Calculated properties

Q: What does r2SCAN meta-GGA give for Pb2FeTaO6 [P4/mmm] (remark: not the ground state)?
A: The density of states N(E) averaged over approximately E$_F$ ± 0.2 eV is 0.112 states/eV per atom, the spin polarization ratio near the Fermi energy is -64.21 % and the largest on-site spin moment is 4.078 Bohr magnetons.
As measured, Pb2FeTaO6 (alloy, R3m) has an ordered moment of 3.08 μB (for Fe, 10 K, neutron powder diffraction).

Q: What does BEEF-vdW give for GaInMgO$_6$Si [R3, rhombohedral]?
A: The volume per atom is 10.3 Å³ per atom.

Task: estimate the DFT (PBEsol) result for V3PO7 [R3m] (spins up-up-down).
Answer: average distance from each atom to its closest neighbor 1.726 Å

Task: estimate the r2SCAN meta-GGA result for BGaN$_2$ [P3m1, trigonal].
Answer: formation energy per atom -0.50 eV per atom

Q: What does r2SCAN meta-GGA give for Cl$_6$IRb [R$\bar{3}$m, rhombohedral] (remark: doubtful: two programs disagree under PBEsol)?
A: The reflectance (589 nm) is 24.65 % and the extinction coefficient κ (λ = 589 nm) is 0.041.

Q: What does HSE06 hybrid DFT give for Cd$_4$HgSe$_2$Te$_3$ [R3m, rhombohedral]?
A: The calculated band gap E$_g$ is 0.74 eV.

Q: What does MACE-MPA-0 (machine-learned potential) give for Al$_3$CoHf$_2$ [P6$_3$/mmc, hexagonal]?
A: The elastic stiffness constant C$_{44}$ is 84.14 GPa, the Poisson's ratio (Hill) is 0.260, the longitudinal sound velocity v$_l$ (polycrystalline) is 5.232 km/s, the transverse wave speed c$_T$ in a polycrystalline solid is 2.979 km/s and the elastic-constant Debye temperature T$_D$ is 389.2 K.

Q: What does HSE06 hybrid DFT give for AgCoCu$_6$ [Pmm2, orthorhombic]?
A: The density of states N(E) averaged over approximately E$_F$ ± 0.4 eV is 0.284 states/eV per atom and the largest on-site spin moment is 2.039 Bohr magnetons.

Task: estimate the vdW-DF-cx result for Al$_2$C$_2$Ta [Imm2, orthorhombic].
Answer: density of states N(E) averaged over approximately E$_F$ ± 0.4 eV 0.363 states/eV per atom

Task: estimate the r²SCAN0 result for C$_6$Ge$_6$Si$_3$Sn [Pm, monoclinic] (+2% (001) biaxial strain, out-of-plane dimension fixed).
Answer: calculated smallest valence-to-conduction band gap at the same k-point 1.532 eV

Task: estimate the SevenNet-l3i5 (machine-learned potential) result for C$_3$N$_2$Ti$_6$ [C2/m, monoclinic] ((010) plane strained biaxially by -3%).
Answer: volume per atom 10.5 Å³ per atom

Task: estimate the HSE06 hybrid DFT result for N$_4$RuTi$_2$W [P$\bar{6}$m2, hexagonal].
Answer: formation energy per atom -0.65 eV per atom

Task: estimate the r2SCAN meta-GGA result for niobium diarsenide [Pa$\bar{3}$, cubic].
Answer: volume per atom 21.4 Å³ per atom
In experiments on NbAs2 (C2/m), the volume is 18.01 Å³/atom (295 K, diffraction).

Q: What does LAK give for GeBi2Se2Te2 [R-3m] (remark: doubtful: it includes the strain energy of another functional's geometry)?
A: The formation energy per atom is 0.17 eV per atom.

Q: What does r2SCAN meta-GGA give for AgAuPdSn [Ama2, orthorhombic]?
A: The density of states N(E) averaged over approximately E$_F$ ± 0.2 eV is 0.371 states/eV per atom.

Q: What does HSE06 hybrid DFT give for Ti2Cu3 [P4/nmm] (+3.6% biaxial strain in the (001) plane)?
A: The density of states N(E) averaged over approximately E$_F$ ± 0.2 eV is 0.306 states/eV per atom, the spin polarization ratio near the Fermi energy is -3.28 %, the largest on-site spin moment is 0.441 Bohr magnetons, the strain energy per atom is 23.58 meV/atom and the mean in-plane stress σ$_∥$ (positive = tensile) is 7.432 GPa.

Task: estimate the MACE-MPA-0 (machine-learned potential) result for Co$_3$FeNi$_3$ [Cm, monoclinic].
Answer: B$_0$ 196 GPa

Q: What does DFT (PBEsol) give for vanadyl phosphate [P4$_2$/mbc, tetragonal] (-1% strain applied along the [001] axis)?
A: The lowest optical phonon frequency at Γ (imaginary shown as negative) is -41.26 cm^-1, the orientationally averaged electronic relative permittivity ε$_r$,∞ is 4.039, the long-wavelength refractive index n$_∞$ averaged over polarisation directions is 2.010 and the Δn (n$_e$ − n$_o$) is 0.172.

Q: What does r²SCAN+SOC give for D03 trimanganese silicide?
A: The magnetic moment is 0.75 Bohr magnetons per atom.

Task: estimate the DFT (PBEsol) result for Fe5B2Si [I4/mcm] (at 9 GPa).
Answer: calculated band gap E$_g$ 0.00 eV
As measured, Fe5B2Si (I4/mcm) at ambient pressure has a band gap of 0 eV (metallic, no gap).

Q: What does HSE03 give for cesium cobalt trichloride [P6$_3$/mmc, hexagonal] ((0001) plane strained biaxially by +0.75%)?
A: The magnetic moment is 0.60 Bohr magnetons per atom.

Task: estimate the DFT (PBEsol) result for TiNi3 [Fm-3m].
Answer: volume per atom 11.5 Å³ per atom
In the lab, TiNi3 (P63/mmc) shows a volume of 11.67 Å³/atom (diffraction).

Task: estimate the r2SCAN meta-GGA result for AlCuMg$_2$Se$_4$ [I$\bar{4}$2m, tetragonal].
Answer: a 5.763 Å, unit-cell edge length c 11.48 Å, ρ 3.962 g cm⁻³ and average distance from each atom to its closest neighbor 2.448 Å

Task: estimate the r²SCAN+SOC result for Ag$_{12}$Al$_5$Zn [P$\bar{6}$2m, hexagonal].
Answer: density of states N(E) averaged over approximately E$_F$ ± 0.4 eV 0.200 states/eV per atom

Q: What does SevenNet-0 (machine-learned potential) give for Mn5Ta [P-62m]?
A: The G$_{VRH}$ is 44.57 GPa, the VRH Young's modulus is 126.2 GPa, the elastic stiffness constant C$_{11}$ is 293.8 GPa, the elastic stiffness constant C$_{12}$ is 222.2 GPa, the elastic stiffness constant C$_{13}$ is 216.7 GPa and the elastic stiffness constant C$_{33}$ is 367.7 GPa.

Q: What does DFT (PBEsol) give for C$_5$Si$_4$V [R3m, rhombohedral]?
A: The volume per atom is 10.5 Å³ per atom.

Q: What does MS-B86bl give for CrCs$_2$F$_6$Li [P$\bar{3}$m1, trigonal]?
A: The largest on-site spin moment is 2.856 Bohr magnetons.

Q: What does PET-OMAD-S+D3(BJ) (machine-learned potential) give for CTe2 [Pbcn] (+1.2% biaxial strain in the (001) plane)?
A: The volume per atom is 25.3 Å³ per atom.

Q: What does DFT-LDA give for CCdCr$_2$ [Cm, monoclinic] (FM configuration) (remark: doubtful)?
A: The largest on-site spin moment is 0.002 Bohr magnetons.

Q: What does HSE06 hybrid DFT give for Al$_2$N$_5$Sc$_2$Y [C2/m, monoclinic] ((001) plane strained biaxially by -1%)?
A: The calculated band gap E$_g$ is 1.81 eV.

Q: What does HSE03 give for AuGaGe$_4$Sb$_4$ [P2, monoclinic] (under 3 GPa)?
A: The calculated band gap E$_g$ is 0.00 eV.

Task: estimate the vdW-DF-cx result for NaO$_{12}$SbV$_4$ [P$\bar{1}$, triclinic] ((001) plane strained biaxially by +3%).
Answer: m$_e$* 3.05 m_e